Ga6As5N (space group P31m) by DFT (PBEsol) → volume 20.3 Å³ per atom
SrPbHfTiO6 (space group Pmmm) by DFT (PBEsol) → volume 12.9 Å³ per atom
YAl4N5 (space group C2/m) by r2SCAN meta-GGA → volume 9.9 Å³ per atom
Co2TiSnO6 (space group R3) by rigid-ion Morse (force field) → volume 11.0 Å³ per atom
Sn2GeSiO8 (space group C2) by SevenNet-0 (machine-learned potential) → volume 17.7 Å³ per atom
K2SiO3 (space group Cmcm) by DFT (PBEsol) → volume 14.0 Å³ per atom; vs measured: K2SiO3 (P21/c): volume = 16.80 Å³/atom (diffraction)
MgCd2ZnS2O2 (space group Amm2) by PBE+D3(BJ) → volume 19.2 Å³ per atom
YSc2In2N5 (space group Immm) by DFT (PBEsol) → volume 12.4 Å³ per atom
BiSbTe3 (space group P2/m) by PET-OMat-S+D3(BJ) (machine-learned potential) → volume 33.0 Å³ per atom
Y2Sc3InN6 (space group C2/m) by r2SCAN meta-GGA → volume 12.7 Å³ per atom
beta-tungsten silicide by DFT (PBEsol) → volume 13.4 Å³ per atom; vs measured: WSi2 (I4/mmm): volume = 13.48 Å³/atom (diffraction)
CsAgCl2 (space group Cmcm) by PET-OMat-S (machine-learned potential) → volume 31.5 Å³ per atom; vs measured: volume = 29.84 Å³/atom (diffraction)